PdZnIn4 (space group P4/mmm); DFT-r2SCAN; volume 22 Å³ per atom
SrCaOTe (space group P4/nmm, No. 129); DFT-r2SCAN; volume 25 Å³ per atom
B2 SmTl; DFT-r2SCAN; volume 28 Å³ per atom [measured: volume 28.09 Å³/atom (diffraction)]
YNiGaAl3 (space group Cmcm, No. 63); DFT-r2SCAN; volume 17 Å³ per atom
Rb2Bi2US6 (space group C2/m); r2SCAN+rVV10; volume 30 Å³ per atom
Mg8Ni2In (space group C2/m, No. 12); DFT-r2SCAN; volume 20 Å³ per atom
Sc2Co3Ge4 (space group Cmce, No. 64); DFT-r2SCAN; volume 14 Å³ per atom
PuPO4 (space group P21/c, No. 14); r2SCAN+U; volume 12 Å³ per atom
Tl2InCl3 (space group Cmcm); r2SCAN+rVV10; volume 30 Å³ per atom
Ag3ReCl2F6 (space group C2/m, No. 12); DFT-r2SCAN; volume 18 Å³ per atom
Gd3NbO7 (space group Pnma, No. 62); DFT-r2SCAN; volume 14 Å³ per atom
MgCrSi2O6 (space group C2/c, No. 15); r2SCAN+U; volume 11 Å³ per atom
HfTaC2 (space group P4/mmm, No. 123); DFT-r2SCAN; volume 12 Å³ per atom
Zr4N3 (space group I4/mmm); DFT-r2SCAN; volume 14 Å³ per atom
Sc2ZnSb (space group Amm2); DFT-r2SCAN; volume 22 Å³ per atom
CeH2Cl (space group P-3m1, No. 164); r2SCAN+rVV10; volume 17 Å³ per atom